crystal, space group, experiment, functional, bulk elastic modulus [GPa]
As5 In3 Rb6, Cmce, -, r²SCAN+rVV10, 22
L12 ScAl3, Pm-3m, "bulk modulus 91.5 GPa (L12 ordered cubic, 298 K)", r2SCAN, 94
Cd1 P2 Si7, I-4m2, -, r²SCAN+rVV10, 92
MoO2F, P3121, -, r²SCAN+rVV10, 174
Sr2TmTaO6, P21/c, -, r2SCAN, 156
pyrite-type MnSe2, Pa-3, "bulk modulus 56.1 GPa (powder, synchrotron X-ray diffraction in a diamond-anvil cell)", r2SCAN, 56
Cr7 Cs6 Te10, Amm2, -, r2SCAN, 16
As2 Be2 Mn1, P-3m1, -, r2SCAN, 85
Bi28 Rb4 Sn11 Sr28, P23, -, r²SCAN+rVV10, 28
Ni2(SeO3)ClF, P212121, -, r2SCAN, 74
I1 Sb1 Sr1 Zn1, P-3m1, -, r2SCAN, 17
Sn7Te3S10Cl8, P1, -, r²SCAN+rVV10, 18
K2SiS4, C2, -, r2SCAN, 16
Be2 Ga1 Li1 Se4, I-4, -, r²SCAN+rVV10, 63
BaNb2O6, Cm, -, r2SCAN, 126
Rb4ThSe8, I-4, -, r²SCAN+rVV10, 10
Ga7N6, R3m, -, r2SCAN, 176
Ge1 Pb2 S4, P21, -, r²SCAN+rVV10, 28
Ga3 Ge1 O6, Cm, -, r2SCAN, 163
Zn2HfTiN4, Pc, -, r2SCAN, 193
Ga1 Ge3 Os4, R3, -, r²SCAN+rVV10, 222
Cd1 S2 Sb2 Se2, R-3m, -, r²SCAN+rVV10, 41
CoFe2N3, Imm2, -, r2SCAN, 149
K1 Te4 Y1, P4/nbm, -, r²SCAN+rVV10, 31
half-Heusler LiCaP, F-43m, -, r2SCAN, 44
Al3 O6 Sc1, Pbcn, -, r2SCAN, 163
Ga1 Ge1 Li1 O6 Ti1, R3, -, PBEsol, 163
KLiNb2Se4, P-3m1, -, r²SCAN+rVV10, 71
Cu1 O2 Rb1, Pmmm, -, r²SCAN+U, 58
Sr9O7, P-6m2, -, r²SCAN+rVV10, 61
pentavanadium trisilicide, I4/mcm, -, r2SCAN, 208
C2 Hf1 Sc1, R-3m, -, PBEsol, 200